DFT results

With vdW-DF, we obtain for WReSe₃Te (P3m1) (remark: doubtful: it includes the strain energy of another functional's geometry) a formation energy per atom of 0.0 eV per atom.
With PBE, we obtain for CuPt-ordered Ga₂PAs ((11-20) biaxial strain, ε = +0.75%) a volume per atom of 23 Å3/atom.
With HSE03, we obtain for ZrSe₂ (Pca2₁) a theoretical lowest direct band-gap energy E_dir of 1.363 eV. In experiments on ZrSe2 (P-3m1), the smallest direct gap is 1.61 eV.
Calculations on CdZn4Se5 (R3m) with WC yield a harmonic mean of the directional hole effective masses of 0.308 mₑ.
Calculations on HfZr₂S₅Se (P3m1) with PBE+D3(BJ) yield a bulk elastic modulus of 39 GPa.
Calculations on SiGe (Cm) with GFN1-xTB (tight binding) yield a volume per atom of 23 Å3/atom.
Calculations on Ce₃TaO₆Cl₃ (P6₃/m) ((0001) biaxial strain, ε = +1.6%) with PET-OMat-S (machine-learned potential) yield a strain energy of 3.538 meV/atom and a mean in-plane stress (negative in compression) of 1.976 GPa.
Calculations on PtMo₃Se₅Te₃ (P3m1) with MS2 yield a density of electronic states g(E) within roughly 0.4 eV on either side of the Fermi level of 0.230 states/eV per atom.